Calculated properties

Hg3Cd3STe5 (space group Pmmm), on the lattice of Pb3Cd3STe5 | GGA-PBE | mean distance to the closest neighbouring atom 3.028 Å | mean bond length between the Hg site and its 6 nearest neighbours 3.140 Å
Au₂HgSiTe₄ (space group I4̄2m, #121) | GGA-PBEsol | formation energy per atom 0.01 eV/atom
alpha-InI₃O₉ | r2SCAN meta-GGA (remark: without LO-TO splitting) | highest-frequency Γ mode without LO–TO splitting 842 1/cm
Na (space group P63/mmc) | r2SCAN meta-GGA | cell volume per atom 37.9 Å³ per atom; vs measured: volume = 37.81 Å³/atom (5 K, diffraction)
L10 FePd (space group P4/mmm, #123) | GGA-PBEsol | density of states within about 0.2 eV of the Fermi energy 0.696 states/eV per atom | average v_F 4.669 10⁵ m/s | spin polarization near the Fermi level -60.13 % | max. atomic spin moment m_s 3.035 μB; vs measured: ordered moment = 3.01 μB (for Fe, extrapolated from room temperature to 0 K, by neutron diffraction)
Ga₆N₅P (space group P3m1, #156) | PBE+D4 | density of states within about 0.4 eV of the Fermi energy 0.044 states/eV per atom
InGa₅P₆ (space group Cm, #8), +3% biaxial strain in the (001) plane | GGA-PBE | theoretical minimum direct band gap 0.742 eV
Ga₂AlNP₂ (space group Imm2, #44) | PET-OMat-S (machine-learned potential) | cell volume per atom 17.1 Å³ per atom
PtPdGe₂ (space group Pmn2₁, #31), at 7.5 GPa | optB88-vdW | theoretical E_g 0.00 eV
Ta₂Nb₂C₃Si (space group R3m, #160), +0.75% uniaxial strain along [0001] | DFT-LDA | average lateral strain -0.214 %
Mo₂AlN₃ (space group Immm, #71), at 8 GPa | PET-OMat-S (machine-learned potential) | cell volume per atom 9.3 Å³ per atom
NbMoS₄ (space group Cm, #8), on the lattice of NbMoSe4 | r²SCAN+rVV10+SOC | density of states within about 0.2 eV of the Fermi energy 0.369 states/eV per atom
Y2TaNbO8 (space group C2) | GGA-PBEsol | theoretical E_g 3.63 eV
Sc₂InGaO₆ (space group P6̄m2, #187) | MACE-MPA-0 (machine-learned potential) | formation energy per atom -2.69 eV/atom
InGaAl₂P₄ (space group P3m1, #156), +3% biaxial strain in the (0001) plane, other dimensions held | GW (G0W0 from PBE) | theoretical E_g 1.58 eV
Al₂PAs (space group R3m, #160), +3% uniaxial strain along [0001] | HSE06@PBE | theoretical E_g 1.92 eV
Al₃As₂Sb (space group P3m1, #156) | r2SCAN meta-GGA | formation energy per atom -0.47 eV/atom
ReSSe (space group P6̄m2, #187) | optB88-vdW | formation energy per atom -0.26 eV/atom
GaAl₂BAs₄ (space group Cm, #8) | r2SCAN meta-GGA | minimum distance from As to its nearest neighbors 2.147 Å | first-shell As bond distance (max.) 2.498 Å
CaZnW₂O₈ (space group P2, #3) | GGA-PBE | formation energy per atom -2.32 eV/atom
Ga₂PAs (space group Cm, #8), +3% uniaxial strain along [100] | GFN1-xTB (tight binding) | cell volume per atom 23.5 Å³ per atom
Ga₂TeSe (space group P6̄m2, #187) | r²SCAN+D3(BJ) (remark: doubtful: it includes the strain energy of another functional's geometry) | formation energy per atom -0.52 eV/atom
YF3 (space group Fm-3m) | HSE06@PBE | theoretical minimum direct band gap 8.620 eV
SrCoC2O6 (space group C2/m) | r2SCAN meta-GGA | net magnetic moment μ 0.00 μB per atom